BaSrTi2O6 (space group Cm) by DFT-r2SCAN => optical permittivity ε_opt 5.38, min. optical phonon freq. (Γ point) 103 1/cm, wavenumber of the highest vibrational mode at the Brillouin zone center with TO–LO splitting 796 1/cm, mean polar phonon frequency 161 1/cm; vs experimental value: Ba0.5Sr0.5TiO3 (alloy, Pm-3m): electronic permittivity = 5.43 (298 K, square of refractive index, film deposited at 25% OMR, refractive index squared)
BaAu2S8O28 (space group #97) by r²SCAN+rVV10 => density 3.36 g/cm³, cohesive energy of the solid 4.20 eV per atom
HfCrB4 (space group Cmmm) by DFT-r2SCAN => largest atom-resolved magnetic moment 1.20 μB, volume magnetization μ0M 0.00 T, modulus of the electron spin polarization P(EF) 0.0 %, energetic preference for ferromagnetism over the lowest-lying alternative ordering -15 meV per magnetic atom
NaBP2O7 (space group #64) by r²SCAN+rVV10 => atomic volume 14 Å3/atom
Hg2CdBr2F4 (space group #164) by r²SCAN+D4 => atomic volume 21 Å3/atom
potassium arsenite (space group #57) by DFT-r2SCAN => theoretical minimum direct band gap 4.33 eV
tin dioxide (space group #122) by r²SCAN+rVV10 => atomic volume 21 Å3/atom; vs experimental value: SnO2 (P42/mnm): volume = 11.91 Å³/atom (diffraction)
gallium vanadate (space group #109) by r²SCAN, of the electrons alone => optical refractive index 2.810, n_max − n_min 0.002